Computed values

Ca2CoVO6 [P4/mmm] / SevenNet-0 (machine-learned potential) / bulk modulus: 139 GPa
ordered Hf0.75Ti0.25N [Pm-3m], +1.5% uniaxial strain along [111] / r²SCAN / density of states within about 0.2 eV of the Fermi level: 0.376 states/eV per atom / energy relative to the unstrained cell: 2.490 meV/atom / uniaxial stress, positive in tension: 5.297 GPa
MoReS3Se [Pm], +2% biaxial strain in the (001) plane / PBE+D3(BJ) / density of states within about 0.4 eV of the Fermi level: 0.445 states/eV per atom / energy relative to the unstrained cell: 7.044 meV/atom / mean in-plane stress, positive in tension: 3.041 GPa
Re [Fm-3m] / PBE / volume: 15.0 Å³ per atom; vs experimental value: Re (P63/mmc): volume 14.71 Å³/atom (diffraction)
TiW [Pm-3m] / PW91 / volume: 16.1 Å³ per atom
PdNiGe [Amm2] / r²SCAN / volume: 13.5 Å³ per atom
GeSn3Si2N8 [C2], +1.5% biaxial strain in the (001) plane / SevenNet-l3i5 (machine-learned potential) / volume: 13.1 Å³ per atom
SnSi2 [Fm-3m] / GFN1-xTB (tight binding) / volume: 21.8 Å³ per atom
cubic Mg2Sn, at 0.5 GPa / PBEsol / lattice constant a: 6.717 Å / density: 3.668 g/cm³ / mean distance to the nearest neighbour: 2.908 Å / shortest distance from Sn to its first shell of neighbours: 2.908 Å / longest distance from Sn to its first shell of neighbours: 2.908 Å / change in volume: -1.106 %; vs experimental value: Mg2Sn (antifluorite, Fm-3m) at ambient pressure: density 3.59 g/cm³; Mg2Sn (cF12, Fm-3m) at ambient pressure: a = 6.76 Å
CuIn4GaS8 [F-43m] / LDA / density of states within about 0.4 eV of the Fermi level: 0.066 states/eV per atom / shear modulus (Hill average): 29.84 GPa / Young's modulus (Hill average): 80.12 GPa / elastic constant C11: 107.6 GPa / elastic constant C12: 73.44 GPa / elastic constant C44: 43.38 GPa
SnF2 [Fm-3m] / r²SCAN / computed band gap: 3.59 eV
Pb3Ge2Si [P3m1], at 0.5 GPa / PBE / lattice constant a: 4.497 Å / lattice constant c: 11.03 Å / density: 6.833 g/cm³ / mean distance to the nearest neighbour: 2.743 Å / shortest distance from Ge to its first shell of neighbours: 2.763 Å / longest distance from Ge to its first shell of neighbours: 2.781 Å
YSi [Fm-3m] / PBE / volume: 24.6 Å³ per atom
Rb2MnTe2 [Ibam], at 2 GPa / PBE / largest spin moment on one atom: 4.787 μB
tetragonal AgNbO3 / MACE-MPA-0 (machine-learned potential) / energy relative to the Cmcm structure: 4.15 meV/atom
Hf5NbC2N4 [P-3m1] / MACE-MPA-0 (machine-learned potential) / lowest optical phonon at the zone centre (negative if imaginary): 66.33 cm⁻¹
Ca4ScNbSe8 [C2/m], on the lattice of Sr4ScNbSe8 / PBE / mean distance to the nearest neighbour: 2.741 Å / mean distance from the Ca site to its first shell of neighbours: 3.350 Å
CuInGaO4 [Imma] / PBE / density of states within about 0.4 eV of the Fermi level: 0.455 states/eV per atom / spin polarisation near the Fermi level: -73.94 % / largest spin moment on one atom: 0.595 μB
Ti3Nb2N5 [R-3m], +3.6% shear strain between [11-20] and [0001] / LDA / mean distance to the nearest neighbour: 2.077 Å / shortest distance from Nb to its first shell of neighbours: 2.145 Å / longest distance from Nb to its first shell of neighbours: 2.208 Å
TiSi3O8 [R3m], +1.12% shear strain between [0001] and [1-100] / LDA / energy relative to the unstrained cell: 0.202 meV/atom / shear stress: 0.319 GPa
LaSc2RuO6 [R3] / PET-OMat-S (machine-learned potential) / volume: 12.9 Å³ per atom
ordered CrTa0.5Nb0.5O4 [Amm2] / PBE+U / volume: 11.3 Å³ per atom
ordered In0.4Ga0.2Al0.4Sb [Cm], -3% biaxial strain in the (001) plane / PET-MAD-S 1.6 (machine-learned potential) / energy relative to the unstrained cell: 13.83 meV/atom / mean in-plane stress, positive in tension: -2.432 GPa
KNa2CuO2 [I4mm] / PBEsol / volume: 16.8 Å³ per atom